TcCu3O4 (P-43m, #215)
functional: r2SCAN+U
energetic preference for ferromagnetism over the lowest-lying alternative ordering: -17 meV per magnetic atom

HfZnO3 (P21, #4)
functional: r²SCAN
mass density: 8.28 g/cm^3
energy relative to competing phases: 65 meV per atom
cohesive energy (E_coh): 6.14 eV per atom

HfCa4As4 (P212121, #19)
functional: PET-MAD, harmonic, on a structure that the potential relaxed and DFT didn't
MLIP-predicted lowest ω_opt(Γ) (< 0 if imaginary): 42 1/cm
highest zone-centre mode wavenumber from an ML force field neglecting LO/TO splitting: 258 1/cm
lowest phonon frequency at cell-doubling wavevectors from a machine-learning potential (negative if imaginary): 27 1/cm
frequency of the most unstable phonon mode with a machine-learned interatomic potential (negative, or 0 if all modes are stable): 0 1/cm
maximum phonon frequency (machine-learning potential): 262 1/cm
mean phonon frequency ⟨ω⟩ (MLIP): 150 1/cm

MnGeBO5 (Pnnm)
functional: PET-OMat, harmonic, on a structure that the potential relaxed and DFT didn't
MLIP-predicted lowest ω_opt(Γ) (< 0 if imaginary): 116 1/cm
highest zone-centre mode wavenumber from an ML force field neglecting LO/TO splitting: 1072 1/cm
lowest phonon frequency at cell-doubling wavevectors from a machine-learning potential (negative if imaginary): 77 1/cm
frequency of the most unstable phonon mode with a machine-learned interatomic potential (negative, or 0 if all modes are stable): 0 1/cm
maximum phonon frequency (machine-learning potential): 1072 1/cm
mean phonon frequency ⟨ω⟩ (MLIP): 471 1/cm

Cu3LaSb2 (P4/nmm, #129)
functional: r2SCAN+rVV10
mass density: 7.82 g/cm^3
energy relative to competing phases: 66 meV per atom
cohesive energy (E_coh): 4.20 eV per atom
density of states at the Fermi energy: 0.35 per eV per atom

K2Si2B6O (R-3m, #166)
functional: r²SCAN
mass density: 2.54 g/cm^3
energy relative to competing phases: 56 meV per atom
cohesive energy (E_coh): 5.13 eV per atom

Al5NiFe3Cr (P4mm, #99)
functional: r²SCAN
V/N: 12 Å3/atom

Y3Gd2CaNaO5Br2Cl4 (Cm, #8)
functional: r²SCAN
G-modulus: 12 GPa
modulus of elasticity: 32 GPa

CoCuBa2N2 (Cmcm, #63)
functional: r²SCAN
mass density: 5.59 g/cm^3
energy relative to competing phases: 21 meV per atom
cohesive energy (E_coh): 4.21 eV per atom
density of states at the Fermi energy: 0.04 per eV per atom

IrTe2 (P-3m1), no spin
functional: r2SCAN+rVV10
V/N: 24 Å3/atom
experimental value: IrTe2 (C2): volume 23.77 Å³/atom (100 K, diffraction)

AlGeTe (R-3m), (0001) surface
functional: r2SCAN+rVV10
surface energy: 0.1 J/m2

PdC (R-3m, #166)
functional: r2SCAN+rVV10
magnetization M: 0.0 μB per atom

Co2Mn9Ho3B4 (P6/mmm, #191)
functional: r²SCAN
ΔE_f: -0.2 eV per atom

Cu3IrO5 (P-1)
functional: r²SCAN
V/N: 11 Å3/atom

SnAt2 (P-3m1, #164)
functional: r²SCAN
magnetization M: 0.0 μB per atom

V2SiSe5 (P21/m, #11)
functional: r2SCAN+rVV10
mass density: 4.99 g/cm^3
energy relative to competing phases: 9 meV per atom
cohesive energy (E_coh): 4.34 eV per atom

ZnInMoO4 (Imma)
functional: r2SCAN+U
calculated E_gap: 1.6 eV

Cr2In2O7 (C2/m, #12)
functional: r2SCAN+U
V/N: 13 Å3/atom

Y2Ge3N4 (P21/c, #14)
functional: r²SCAN
V/N: 15 Å3/atom

KLiO2 (P21/m)
functional: AFQMC on cohesion (with the RPA's size correction)
atomisation energy per atom calculated with AFQMC: 3.42 eV per atom
ratio of the correlation contribution to the total cohesive energy: 50 %

(121)-oriented V3O4 surface (P2/c, #13)
functional: r²SCAN
remark: may be polar
surface energy: 1.2 J/m2

MnCuSbO4 (P2/m, #10)
functional: r2SCAN+U
max. atomic moment: 4.23 μB
magnetisation μ_0M: 0.00 T
energetic preference for ferromagnetism over the lowest-lying alternative ordering: -15.3 meV per magnetic atom

TaHf3Sb4 (R3, #146)
functional: r²SCAN
magnetization M: 0.0 μB per atom

ZnCoMn2O4 (I-42m)
functional: r2SCAN+U, by a search for non-collinear orders
net magnetic moment (non-collinear calculation): 0.07 μB per formula unit